Calculated properties

lithium copper oxide Li₁₄Cu₂O₉ [P3̄, #147]; PET-OMat-S (machine-learned potential); elastic stiffness coefficient c44 38.80 GPa; highest Gamma-point phonon wavenumber of the calculated cell 624.4 cm-1; Poisson's ratio (Voigt–Reuss–Hill average) 0.286; longitudinal wave velocity of the polycrystalline aggregate 7.195 km s⁻¹; polycrystalline transverse sound velocity 3.939 km s⁻¹; Debye temperature derived from elastic moduli 623.9 K
TaSn2SSe5 [Cm], neutral Se vacancy (site 3 of 5), 27-atom cell; r2SCAN+D3(BJ); density of states within about 0.4 eV of the Fermi energy 0.301 states/eV per atom
AlAsB₂P₂ [I4̄m2, #119], (100) surface, 6.9 Å thick; HSE12 (remark: doubtful: it includes the strain energy of another functional's geometry); surface energy γ 1.25 J/m2
MgMnRhPt intermetallic [F4̄3m, #216]; PBEsol+DMFT; maximum long-time d-shell magnetic moment in the paramagnetic phase 3.906 Bohr magnetons; largest instantaneous d-shell moment m_inst 4.012 Bohr magnetons
lanthanum nickel antimonide LaNiSb [P6₃/mmc, #194]; r2SCAN+rVV10; density of states within about 0.2 eV of the Fermi energy 0.425 states/eV per atom
lanthanum yttrium scandium telluride La₃Y₂ScTe₆ [C2/m, #12], V_Y× center, 36-atom supercell, referenced to the pure elements; PET-OMAD-S (machine-learned potential); energy of formation 1.61 eV
orthorhombic AgInSe₂, (100) surface, 3.7 Å thick; r²SCAN; calculated E_gap 2.23 eV [measured: bulk AgInSe2 (chalcopyrite, I-42d): band gap 1.24 eV (300 K)]
C₁₀N₂O₃Zr₁₅ [Cm, #8], two dopants in close proximity; MACE-MPA-0 (machine-learned potential); E_int of the pair (< 0 for attraction) 0.255 eV
calcium tin oxide Ca₆Sn₂O [P3̄m1, #164], (101̄0) surface, 11.9 Å thick; HISS; calculated E_gap 0.63 eV
Pd₇In intermetallic [Fm3̄m, #225]; r2SCAN-L; density of states within about 0.4 eV of the Fermi energy 1.187 states/eV per atom
cobalt silicide Co₃Si [P6₃/mmc, #194], Ni_Co center, substitution level 1/18; GGA-PBEsol; cell length a 4.896 Å; lattice parameter c 3.907 Å; ⟨d⟩ from the doped site to its 12 NNs 2.434 Å; relative variation of the volume per atom 0.186 %
barium hafnium oxide Ba₂Hf₃O₈ [C2/m, #12]; HSE; calculated minimum direct energy gap 5.828 eV
MgCu2-type HfMo₂, V_Hf× center, 24-atom supercell, Hf-rich conditions; r²SCAN; energy of formation 5.90 eV
MgGa2Al2 [I4/mmm]; r2SCAN+SOC; ΔE_f -0.04 eV/atom
Au₄Cu intermetallic [I4/mmm, #139]; EAM (force field) (remark: without LO-TO splitting); highest Γ-point phonon frequency 208 cm-1
barium strontium platinum oxide BaSrPtO₃ [C2/m, #12], (100) surface, 19.4 Å thick; r²SCAN; surface energy γ 0.63 J/m2
Zr₆In₄AlGa intermetallic [I4/mmm, #139]; HSE; bulk modulus B 104 GPa
titanium tin niobium sulfide TiSn₃NbS₁₀ [P3m1, #156], V_S× center (site 8 of 10), 45-atom supercell, referenced to the pure elements; r2SCAN+D3(BJ); energy of formation 2.23 eV
CaSn2S3 [I4/mmm], (110) surface, 8.6 Å film; HSE; ionization energy 4.11 eV
palladium gold telluride Pd₂AuTe₆ [P3̄1m, #162], Pd_Te× center, 27-atom supercell, referenced to the pure elements; LDA (remark: doubtful: it includes the strain energy of another functional's geometry); energy of formation 0.99 eV
Mo₂Se₂Te₄Ti [P3m1, #156], V_Te× center (site 1 of 4), 36-atom supercell, referenced to the pure elements; HSE (remark: doubtful: it includes the strain energy of another functional's geometry); energy of formation 2.90 eV
Cl₃INV, sheet; PBEsol+U; ionization energy 6.64 eV
ZrCd intermetallic [P4/nmm, #129], (110) surface, 6.5 Å thick; r²SCAN; density of states within about 0.2 eV of the Fermi energy 1.261 states/eV per atom
zirconium titanium nitride Zr₂TiN₂ [C2/m, #12]; r2SCAN+D3(BJ); mean atomic volume 13.3 Å3/atom
MgY2S3 [I4/mmm]; GGA-PBEsol; density of states within about 0.2 eV of the Fermi energy 0.266 states/eV per atom; polycrystalline shear modulus in the Voigt-Reuss-Hill approximation 57.15 GPa; VRH Young's modulus 142.4 GPa; elastic stiffness coefficient c11 173.2 GPa; elastic stiffness coefficient c12 86.63 GPa; elastic stiffness coefficient c13 31.70 GPa
CaPtGe [P213], (001) surface, 9.6 Å film; r²SCAN; calculated E_gap 0.00 eV
Ti₂IrAl₃ intermetallic [P6₃/mmc, #194], Ag_Ir center, substitution level 1/6; HSE (remark: doubtful); net μ_spin per cell 16.11 Bohr magnetons
As₇BGa₅In [R3m, #160], Be_Ga center (site 3 of 5), dopant: Be, 20%; HSE; calculated energy of the lowest unoccupied state relative to the highest occupied state 0.000 eV
CdMgSSe [Cm, #8], V_Mg× center (next to 1 S and 3 Se), supercell size: 36 atoms; GGA-PBEsol (remark: doubtful: the moment doesn't fit the electron count, so bands are partly filled on this k-mesh); net μ_spin per cell 1.706 Bohr magnetons; largest atomic spin magnetic moment 0.278 Bohr magnetons
barium calcium silicide BaCaSi [Pnma, #62], (100) surface, 12.7 Å thick; r²SCAN; surface energy γ 0.92 J/m2
lithium niobium oxide LiNb₃O₈ [Cmcm, #63], Pt_Li center, substitution level 1/4; r²SCAN; calculated maximum bandgap in the neighbourhood of the Fermi energy 1.773 eV; calculated energy of the lowest unoccupied state relative to the highest occupied state 0.000 eV [measured: undoped LiNb3O8 (P21/c): band gap 3.89 eV (powder, optical absorption edge)]
Chevrel-phase Mo₃Te₄, Cu_Mo center, substitution level 1/12; HSE (remark: doubtful: the cell isn't fully relaxed); calculated energy of the lowest unoccupied state relative to the highest occupied state 0.000 eV